Computed values

NiAuTe (C2/m) by r2SCAN+rVV10 -> ρ<sub>calc</sub> 11.63 g/cm3, energy above the convex hull of competing phases 41 meV/atom, atomization energy per atom 3.84 eV/atom, electronic DOS g(E<sub>F</sub>) 0.47 per eV per atom
KAuO<sub>2</sub> (Pmna, No. 53) by r²SCAN -> volume per atom 16 Å³ per atom; vs experimental value: KAuO2 (Pmmm): volume 15.75 Å³/atom (diffraction)
HfFe<sub>3</sub> (R-3m, No. 166) by r²SCAN -> largest site-resolved magnetic moment 2.59 μB, magnetization 1.26 T, absolute spin polarisation at the Fermi level 17 %, magnetic energy difference ΔE = E<sub>other</sub> − E<sub>FM</sub> (lowest-energy other order) 84 meV per magnetic atom
ordered Mg<sub>0.5</sub>Cd<sub>0.5</sub>Se (Pna2<sub>1</sub>, No. 33) by r2SCAN+rVV10 -> shear modulus of elasticity 15 GPa, tensile modulus 42 GPa
Mg4NiMn3O8 (C222) by r2SCAN+U -> formation enthalpy -2.4 eV/atom
CdMnGeO<sub>4</sub> (Pnma, No. 62) by r2SCAN+U+rVV10 -> shear modulus of elasticity 42 GPa, tensile modulus 113 GPa
Co<sub>2</sub>GaF<sub>7</sub> (C2/c, No. 15) by r2SCAN+U -> magnetization M 0.0 μB/atom
Nb2Fe3Al (P63/mmc), double counting: fixed, bands: pbesol, kelvin: 600 by PBEsol+DMFT at 600 K with a fixed double counting, paramagnetic -> DMFT bandgap E<sub>g</sub> in the PM phase 0.0 eV, DMFT mass renormalization 2.53, γ per formula unit (DMFT) 91.7 mJ/(mol K²), largest long-lived local moment of the paramagnet along a single axis from dynamical mean-field theory 1.10 μB, largest single-axis instantaneous local moment from dynamical mean-field theory 2.05 μB
Tl<sub>2</sub>In<sub>2</sub>Se<sub>3</sub> (P2<sub>1</sub>/c, No. 14), (001)-oriented surface by r2SCAN+rVV10 -> γ<sub>surf</sub> 0.5 J m-2
Ag3VO4 (P21212) by r²SCAN -> volume per atom 14 Å³ per atom; vs experimental value: Ag3VO4 (C2/c): volume 14.58 Å³/atom (100 K, diffraction)
ScTi<sub>3</sub>CoPd<sub>11</sub> (Amm2, No. 38), double counting: fixed, bands: pbesol, kelvin: 600 by PBEsol+DMFT at 600 K with a fixed double counting, paramagnetic -> DMFT bandgap E<sub>g</sub> in the PM phase 0.0 eV, DMFT mass renormalization 2.05, γ per formula unit (DMFT) 53.1 mJ/(mol K²), largest long-lived local moment of the paramagnet along a single axis from dynamical mean-field theory 1.08 μB, largest single-axis instantaneous local moment from dynamical mean-field theory 1.66 μB
YZrO<sub>2</sub>N (P6<sub>3</sub>cm, No. 185) by r²SCAN -> magnetization M 0.0 μB/atom
Sb<sub>2</sub>As<sub>2</sub>Se<sub>3</sub> (R-3m, No. 166) by r2SCAN with spin-orbit coupling -> signed inversion gap at the r2SCAN level (positive if normal, negative if inverted) -1.05 eV
ScGa2N3 (Imm2) by r²SCAN -> calculated VBM–CBM gap 1.6 eV
K2LiCrH6 (P-3m1) by r²SCAN -> magnetization M 0.0 μB/atom
rutile-type ZrO<sub>2</sub> by r²SCAN -> ρ<sub>calc</sub> 5.30 g/cm3, energy above the convex hull of competing phases 62 meV/atom, atomization energy per atom 7.47 eV/atom; vs experimental value: ZrO2 (phase not stated): cohesive energy 7.6 eV per atom; ZrO2 (α, monoclinic, P21/c): density 5.68 g/cm³ (293 K)
MgTe (Pm-3n) by r2SCAN+rVV10 -> calculated minimum direct band gap 2.69 eV; vs experimental value: MgTe (F-43m): band gap 3.67 eV (2 K)
FeAl<sub>2</sub>Rh<sub>3</sub>O<sub>9</sub> (P6<sub>3</sub>/mmc, No. 194) by r2SCAN+U -> formation enthalpy -1.9 eV/atom
FeAuTe2 (I-42d) by r2SCAN+rVV10 -> formation enthalpy 0.0 eV/atom
W<sub>26</sub>S<sub>53</sub> (Cm, No. 8), scheme: MBD-FI, parts: layers by HSE06+TS (on r2SCAN+D4's structures) -> HSE06 exfoliation energy E<sub>exf</sub> with TS dispersion correction 28.2 meV Å⁻²
ZrSeF<sub>2</sub> (P4/nmm, No. 129) by r2SCAN+rVV10 -> formation enthalpy -3.1 eV/atom
ZrNbSi<sub>2</sub> (P2<sub>1</sub>/m, No. 11) by r²SCAN -> calculated VBM–CBM gap 0.0 eV
CoBeB (Pna2<sub>1</sub>, No. 33) by r²SCAN -> shear modulus of elasticity 107 GPa, tensile modulus 280 GPa
ScCr<sub>2</sub>As<sub>2</sub> (Pnma, No. 62) by r2SCAN+rVV10 -> formation enthalpy -0.7 eV/atom